Calculated properties

formula  space group  system  method  remark  result  observed
TaPd2  Immm  Bi substituting for Ta, 1 in 9  DFT-r2SCAN  -  mean density of states in a window of roughly ±0.4 eV centred on E_F 0.580 states/eV per atom  -
Cd₂Zn₄STe₅  Cm, No. 8  -  Stillinger-Weber (force field)  -  bulk elastic modulus 54 GPa  -
CuCrS₂  R3m, No. 160  -  DFT-PBEsol  -  maximum site-projected spin moment 2.816 Bohr magnetons  ordered moment 2.37 μB (for Cr, by neutron diffraction)
WRu₃Si₂  P4/mmm, No. 123  germanium incorporated on the silicon sublattice (Ge_Si), 25% Ge-doped  DFT-PBEsol  -  mean density of states in a window of roughly ±0.4 eV centred on E_F 0.451 states/eV per atom  -
VW₂Ge₃Si₃  I4mm, No. 107  (1 1 0) face, slab thickness = 4.6 Å  DFT-HSE06  doubtful: it includes the strain energy of another functional's geometry  γ_surf 2.02 J m-2  -
Cd₄ZnS₃Se₂  Cm, No. 8  -  DFT-PBEsol  -  average volume per atom 24.7 Å^3/atom  -
MnFe₄Pt₂Ni₃  P4mm, No. 99  copper incorporated on the nickel sublattice (Cu_Ni) (site 3 of 3), 6.67% Cu-doped  DFT-PBEsol  -  mean density of states in a window of roughly ±0.4 eV centred on E_F 0.902 states/eV per atom; spin polarization near the Fermi level -31.73 %; net spin magnetisation per cell 84.56 Bohr magnetons; maximum site-projected spin moment 3.263 Bohr magnetons  -
MgCu₄P₂  C2/m, No. 12  -  DFT-PBEsol  -  lattice constant a 6.848 Å; unit cell dimension b 3.958 Å; length of lattice vector c 7.299 Å; crystallographic density D_x 6.020 g/cm^3; mean NN distance 2.380 Å; average nearest-neighbor distance around Mg (CN = 14) 2.891 Å  -
WTi₃Mo₂C₆  C2/m, No. 12  neutral carbon vacancy (V_C) (next to 1 Mo, 3 Ti and 2 W), calculated in a cell of 36 atoms  v2-sregTM  -  mean density of states in a window of roughly ±0.4 eV centred on E_F 0.367 states/eV per atom  -
HfBi₃  Cmcm, No. 63  -  DFT-HSE06  -  calculated bandgap 0.00 eV  -
In₃Se₂S  C2/m, No. 12  silicon incorporated on the indium sublattice (Si_In) (site 3 of 3), substitution level 1/18  HSE06+D3(BJ)  -  calculated maximum bandgap in the neighbourhood of the Fermi energy 1.046 eV; calculated HOMO-LUMO energy gap ΔE_HL 0.000 eV  -
Ru2CoCuAl4  -  (110) film, about 8 Å thick, with Ir for the outermost Al  DFT-PBEsol  -  electron work function 5.33 eV  -
Te₂As₂Se  R-3m, No. 166  free-standing 2D crystal, 2-layer stack  HSE06+D3  -  calculated smallest direct gap 1.136 eV  -
Y₅RuIr₄  P4/mmm, No. 123  (1 1 0) face, slab thickness = 7.2 Å  DFT-HSE06  doubtful: it includes the strain energy of another functional's geometry  γ_surf 1.63 J m-2  -
PtAu₃  Pmmm, No. 47  (1 1 0) face, slab thickness = 11.6 Å  WC  -  mean density of states in a window of roughly ±0.2 eV centred on E_F 0.408 states/eV per atom  -
HfTiSSe3  Pm  -  rVV10  without LO-TO splitting  highest phonon wavenumber at q = 0 (without LO–TO splitting) 298 cm-1  -
InAlCl6  -  S substituting for Cl in a sheet, 1 in 24  DFT-PBEsol  -  electron affinity 6.65 eV  -
SrTiIr  P4/nmm, No. 129  zirconium incorporated on the titanium sublattice (Zr_Ti), substitution level 1/8  DFT (LDA)  doubtful: it includes the strain energy of another functional's geometry  substitution energy 0.05 eV  -
Hf4PtS10  C2/m  sheet, 1 layer  N12-SX  -  electron affinity 4.59 eV  -
Sr₂Pd₄SnSb₃  P-4m2, No. 115  neutral antimony vacancy (V_Sb) (5-fold site), 30-atom cell, chemical potentials of the pure elements  DFT-r2SCAN  -  E_form 2.75 eV  -
Zn4SSe3  P3m1  (11-20) surface, 5.9 Å film  DFT-r2SCAN  -  calculated smallest direct gap 2.917 eV  -
Ba₂MgAl₃Ge₄  P-4m2, No. 115  neutral germanium vacancy (V_Ge) (site 2 of 3), 30-atom cell, chemical potentials of the pure elements  SCAN  doubtful: it includes the strain energy of another functional's geometry  E_form 0.85 eV  -
Sr2Ir2CuSi3  Amm2  -  DFT-HSE06  -  calculated bandgap 0.00 eV  -
HfZrMoZn  F-43m  neutral H interstitial, 32-atom cell, from the pure elements  PET-OMat-S (machine-learned potential)  -  E_form -0.27 eV  -